Computed values

revPBE run on anatase TiO2, under 7.5 GPa finished: hole mass (harmonic mean over directions) = 1.430 m_e; vs measured: TiO2 (anatase, I41/amd) at ambient pressure: hole mass 0.8 m_e (298 K)
MACE-MPA-0 (machine-learned potential) run on Li2ZrN2 (P-3m1), -0.8% biaxial strain in the (0001) plane finished: volume = 10.3 Å³ per atom
PBE0 run on wurtzite InN (P63mc), (0001)-plane biaxial strain: +2.4% (remark: doubtful: the step to a band edge, which was taken from another method's bands, may not hold here) finished: calculated band gap = 1.22 eV; vs measured: unstrained InN (wurtzite, P63mc): band gap 0.69 eV (298 K)
DFT-LDA run on AlBN2 (R3m), (0001)-plane biaxial strain: -1.5% finished: volume = 7.8 Å³ per atom
GW (G0W0 from PBE) run on rock-salt BaS (Fm-3m), (111)-plane biaxial strain: +1.5% finished: calculated band gap = 3.49 eV; vs measured: unstrained BaS (rock salt, Fm-3m): band gap 3.8 eV
PET-OMAD-S (machine-learned potential) run on TiVC2 (P4/mmm) finished: bulk modulus = 254 GPa
DFT (r2SCAN) run on Mg2Si (Fm-3m) finished: formation energy = -0.20 eV per atom; vs measured: formation enthalpy -67 kJ/mol
MACE-MPA-0 (machine-learned potential) run on Al5Ag (P2/m) finished: formation energy = 0.00 eV per atom
DFT (PBEsol) run on zinc-blende ZnTe finished: volume = 27.9 Å³ per atom; vs measured: volume 28.08 Å³/atom (diffraction)
DFT (r2SCAN) run on rock-salt TiC (Fm-3m) finished: phonon-limited resistivity at 300 K = 11.8 μΩ cm; vs measured: resistivity 60 μΩ cm (face centered cubic, 293 K)
DFT (PBE) run on YNaSe2 (R-3m), (0001)-plane biaxial strain: -0.8% finished: calculated smallest direct gap = 2.673 eV
DFT (r2SCAN) run on half-Heusler SnNiTi finished: lattice constant a = 5.908 Å, density = 7.256 g/cm³, mean distance to the nearest neighbour = 2.558 Å, shortest distance from Ti to its first shell of neighbours = 2.558 Å, longest distance from Ti to its first shell of neighbours = 2.558 Å; vs measured: a = 5.941 Å (quoted from Jeitschko), density 7.14 g/cm³ (AgAsMg type, powder, X-ray density)
PET-MAD-S 1.6 (machine-learned potential) run on AlGaP2 (R3m) finished: mean lattice thermal conductivity at 300 K = 52.23 W/(m K), lattice thermal conductivity across the c axis at 300 K = 56.86 W/(m K), lattice thermal conductivity along the c axis at 300 K = 42.97 W/(m K), mean lattice thermal conductivity at 300 K with a single isotope of each element = 53.49 W/(m K)
DFT (r2SCAN) run on AlIn2NAs2 (I-4m2) finished: lattice constant a = 3.960 Å, lattice constant c = 16.67 Å, density = 5.343 g/cm³, mean distance to the nearest neighbour = 2.345 Å
PET-OMAD-S (machine-learned potential) run on Nb2TaHfC4 (I-4m2) finished: formation energy = -0.76 eV per atom
GW (G0W0 from PBEsol) run on rorisite (CaFCl) (P4/nmm) finished: calculated smallest direct gap = 8.905 eV
DFT (PBEsol) run on B3 BeSe, +2.4% [110] uniaxial strain finished: longitudinal speed of sound in a polycrystal = 5.848 km/s, transverse speed of sound in a polycrystal = 3.513 km/s, elastic Debye temperature = 449.1 K
DFT (PBEsol) run on MoSiC2 (R3m) finished: density of states within about 0.2 eV of the Fermi level = 0.389 states/eV per atom, mean Fermi velocity = 3.107 10⁵ m/s, shear modulus (Hill average) = 98.39 GPa, Young's modulus (Hill average) = 257.4 GPa, elastic constant C11 = 389.9 GPa, elastic constant C12 = 156.9 GPa
DFT (PBEsol) run on IrLaSi3 (I4mm), (001)-plane biaxial strain: +1% finished: phonon-limited resistivity at 300 K = 26.4 μΩ cm
DFT (PBEsol) run on MoTa2B6 (R-3m) finished: density = 10.83 g/cm³, mean distance to the nearest neighbour = 1.969 Å, lattice constant a = 5.304 Å, lattice constant c = 9.869 Å, mean distance from Ta to its 12 nearest neighbours = 2.416 Å, mean distance from Mo to its 12 nearest neighbours = 2.412 Å
DFT (PBEsol) run on MgSiNi3 (Pm-3m) finished: density = 5.196 g/cm³, mean distance to the nearest neighbour = 2.263 Å, lattice constant a = 4.180 Å, mean distance from the Si site to its 6 nearest neighbours = 2.090 Å
DFT (PBEsol) run on ZnIn2 (Fm-3m) (remark: doubtful) finished: phonon-limited resistivity at 300 K = 8.0 μΩ cm
GLLB-SC run on Al2GaP2As (P3m1), (0001)-plane biaxial strain: +3%, cell clamped out of plane finished: calculated band gap = 2.02 eV
SevenNet-l3i5 (machine-learned potential) run on Sn2GeSi (P-4m2) finished: lowest optical phonon at the zone centre (negative if imaginary) = 74.93 cm⁻¹